Calculated properties

DFT-PBEsol run on ordered Zn₀.₂₅Cd₀.₇₅Se₂ in R3̄ finished: volume = 23.0 Å³ per atom
PET-MAD-S 1.6 (machine-learned potential) run on Ti₃Zr₃GeSi₂ in P6̄2m finished: volume = 18.0 Å³ per atom
DFT-r2SCAN run on SrSiAs2 in I-42d finished: volume = 25.5 Å³ per atom
MACE-MPA-0 (machine-learned potential) run on TaMnNi5Rh in Pmmm finished: volume = 12.5 Å³ per atom
MACE-MPA-0+D3(BJ) (machine-learned potential) run on Na₅AsO₄Te in P4/nmm finished: volume = 19.7 Å³ per atom
rigid-ion Morse (force field) run on LiScSi2O6 in C2/c finished: volume = 11.1 Å³ per atom [experiment: volume 11.02 Å³/atom (diffraction)]
DFT-HSE06 run on ordered Cs₀.₂Rb₀.₈Br in I4/mmm finished: volume = 44.0 Å³ per atom
DFT-PBEsol run on PbPdLa in P6̄2m finished: volume = 24.2 Å³ per atom
PET-MAD-S 1.6 (machine-learned potential) run on Ga₆HgAg₃Ba₂ in P6̄m2 finished: volume = 22.2 Å³ per atom
SevenNet-l3i5 (machine-learned potential) run on NiPt₃Co₂ in P1 finished: volume = 13.5 Å³ per atom
WC run on Pb₂Sr₂NaB₃N₆ in Fmmm finished: volume = 15.3 Å³ per atom
PET-OMAD-S (machine-learned potential) run on Ru₂BaSb₂ in Fmmm finished: volume = 23.5 Å³ per atom
DFT-r2SCAN run on PtNiTi₄ in P4/mmm finished: volume = 15.2 Å³ per atom
DFT-r2SCAN run on MgBe5NiO8 in Immm finished: volume = 7.1 Å³ per atom
PET-OMat-S (machine-learned potential) run on ordered CdS₀.₅Se₀.₂₅Te₀.₂₅ in Amm2 finished: volume = 29.5 Å³ per atom
r2SCAN+SOC run on Ru₃Mo₂W in P6̄m2 finished: volume = 14.6 Å³ per atom